Q: What does r²SCAN+rVV10 give for kesterite Cu₂MnSnSe₄?
A: The E_form is -0.47 eV/atom.

Task: estimate the r²SCAN+U result for orthorhombic KFeSi₂O₆ (Fdd2, #43).
Answer: calculated smallest valence-to-conduction band separation at the same k-point 3.69 eV

Q: What does PBEsol+DMFT at 600 K give for rhombohedral MnNbI₆ (R3, #146) (double counting: following, kelvin: 600)?
A: The magnetic-ion share of the DOS at whichever edge of that gap has the smaller share is 0.0 %.

Q: What does GGA-PBE give for orthorhombic EuMg (Cmcm, #63)?
A: The maximum magnetic moment on an individual atom is 7.02 Bohr magnetons, the net magnetization is 0.00 T, the magnitude of the spin polarisation P at the Fermi energy is 0.0 % and the energy gain of the FM state over the most stable alternative spin configuration is -8 meV per magnetic atom.

Experiment gives CdAl2Se4 (I-4) an optical gap of 2.95 eV (assuming a direct transition, at room temperature, by optical transmittance and reflectance, on a single crystal).
Q: What does GW (G0W0 from r²SCAN) give for defect chalcopyrite CdAl₂Se₄?
A: The calculated band gap is 3.71 eV.

Task: estimate the r²SCAN+U result for monoclinic LiCoSbO₄ (P2₁/m, #11).
Answer: mean atomic volume 12.0 Å³/atom

Q: What does r²SCAN give for monoclinic ScBe₂CN (C2/m, #12)?
A: The E_form is -0.97 eV/atom.

Task: estimate the r²SCAN result for monoclinic Cd₃C₂O₅(CO₃)₂ (C2, #5).
Answer: calculated band gap 3.55 eV

When PdSe2 (Pbca) is measured, the band gap is 0.5 eV (layered pentagonal, optical transmission and reflection).
Task: estimate the HSE result for orthorhombic PdSe₂ (Pbca, #61).
Answer: calculated band gap 0.56 eV

Experiment gives PbBi2Te4 (R-3m) a density of 7.93 g/cm³ (trigonal, X-ray density).
Task: estimate the r²SCAN+rVV10 result for rucklidgeite (PbBi₂Te₄).
Answer: theoretical density 7.78 g/cc, signed distance to the hull of all other phases (positive above) -2 meV atom⁻¹ and cohesive energy 2.94 eV/atom

Q: What does r²SCAN give for trigonal NiMn₂F₆ (P-31m, #162)?
A: The net magnetic moment μ is 0.89 μ_B/atom.

Task: estimate the r²SCAN result for cubic Rb₂PbCl₆ (Fm-3m, #225).
Answer: modulus of rigidity 7 GPa and elastic modulus (E) 19 GPa

Task: estimate the r²SCAN result for tetragonal MgRhPdH₅ (P4mm, #99).
Answer: E_form -0.18 eV/atom

Q: What does r²SCAN give for orthorhombic Lu₂CrFeSi₄ (Amm2, #38) (treated as non-magnetic)?
A: The E_form is -0.39 eV/atom.

Task: estimate the r²SCAN result for tetragonal Co₂NiPd (P4₂/mmc, #131).
Answer: theoretical density 9.84 g/cc, cohesive energy 4.51 eV/atom and N(E_F) 0.739 per eV per atom

Task: estimate the BEEF-vdW result for Nb₂CuC MAX phase (compare: mixture).
Answer: formation energy calculated with the BEEF-vdW functional -0.207 eV/atom, BEEF-vdW ensemble standard deviation of the formation energy 0.118 eV/atom, ensemble spread of the energy of decomposition into competing phases 23 meV atom⁻¹ and ensemble probability of stability against decomposition into its competing phases 0.0 %

Q: What does r²SCAN give for tetragonal CoRuBe₆ (P4/mmm, #123)?
A: The E_form is -0.17 eV/atom.

Task: estimate the r²SCAN result for orthorhombic MnFe₂SiN₄ (P222₁, #17).
Answer: mean atomic volume 10.7 Å³/atom

Task: estimate the r²SCAN result for hexagonal LuIr₂Be₃ (P6/mmm, #191).
Answer: mean atomic volume 13.5 Å³/atom

Task: estimate the r²SCAN result for monoclinic Li₂ZrBr₄Cl₂ (C2/c, #15).
Answer: theoretical density 3.37 g/cc, signed distance to the hull of all other phases (positive above) 7 meV atom⁻¹ and cohesive energy 3.68 eV/atom

Task: estimate the r²SCAN result for orthorhombic Gd₂O₂(CO₃) (Cmcm, #63).
Answer: calculated smallest valence-to-conduction band separation at the same k-point 4.44 eV

Q: What does r²SCAN give for hexagonal ScZnAsS (P6₃mc, #186)?
A: The E_form is -1.25 eV/atom.

Task: estimate the r²SCAN+U+rVV10 result for NbMoCl6 (C2) (remark: the magnetic order is undecided).
Answer: net magnetic moment μ 0.12 μ_B/atom

Q: What does r²SCAN give for triclinic Mn₃F₈ (P-1, #2)?
A: The mean atomic volume is 13.3 Å³/atom.